Calculated properties

F4FeMg (space group Cmmm) / PET-OMat-S (machine-learned potential) (remark: without LO-TO splitting) / maximum zone-center phonon frequency (no LO-TO splitting) 482 cm^-1
ordered Ga0.5Al0.5N (space group P3m1) / PET-MAD-S 1.6 (machine-learned potential) / average volume per atom 10.9 Å³ per atom
CdHgS2 (space group P-6m2) / DFT (LDA) (remark: without LO-TO splitting) / maximum zone-center phonon frequency (no LO-TO splitting) 279 cm^-1
C40 chromium disilicide / DFT (LDA) / frequency of the lowest Γ-point optical mode (negative values denote imaginary frequencies) 211.8 cm^-1
YLu2ScO6 (space group R3), -1% biaxial strain in the (11-20) plane / DFT (PBEsol) (remark: doubtful) / hole effective mass m_h* harmonically averaged over directions 1.202 m0
Bi2CaPb2 (space group P-3m1) / DFT (PBE) (remark: doubtful: it includes the strain energy of another functional's geometry) / E_f -0.22 eV atom⁻¹
ordered Al0.25In0.75P0.25As0.75 (space group Pm), 1.5 GPa / MACE-MPA-0 (machine-learned potential) / average volume per atom 26.5 Å³ per atom
3R-tungsten(IV) selenide / PBE0@PBE / calculated E_g 2.08 eV [measured: WSe2 (2H): band gap 1.2 eV (indirect, bulk, approximate)]
ordered TiS1.5Te0.5 (space group P3m1), in the Mo2S3Te lattice / PBE+D3(BJ) / mean density of states in a window of roughly ±0.2 eV centred on E_F 0.692 states/eV per atom / spin polarization around the Fermi energy 32.81 % / largest single-site spin moment (m_max) 0.284 Bohr magnetons
L12 Fe3Ge / DFT (PBEsol) / mean density of states in a window of roughly ±0.2 eV centred on E_F 0.770 states/eV per atom / mean Fermi velocity ⟨v_F⟩ 2.393 10⁵ m/s / spin polarization around the Fermi energy -65.52 % / largest single-site spin moment (m_max) 2.107 Bohr magnetons [measured: ordered moment 2.2 μB (for Fe, by magnetisation measurements)]
Cd2STe (space group P3m1) / DFT (PBEsol) (remark: doubtful) / Voigt–Reuss–Hill shear modulus 13.06 GPa / Young's modulus E in the Hill approximation 35.95 GPa / c11 65.88 GPa / c12 42.24 GPa / c13 35.15 GPa / c33 79.20 GPa
Au5In3S4 (space group C2/m) / DFT (PBE) / calculated E_g 0.00 eV
CGeSe4 (space group Cc) / DFT (PBE) / d_min(Ge–first shell) 2.394 Å / maximum distance from Ge to its first-shell neighbors 2.470 Å
Zr2N2ClBr, sheet / DFT (PBE) / calculated minimum direct energy gap 2.054 eV
Ti3Co3Ge2Si (space group P-6), -1.5% biaxial strain in the (10-10) plane / MACE-MPA-0 (machine-learned potential) / average volume per atom 13.4 Å³ per atom
ordered Ta0.5Nb0.5P (space group Imm2) / PW91 / E_f -1.00 eV atom⁻¹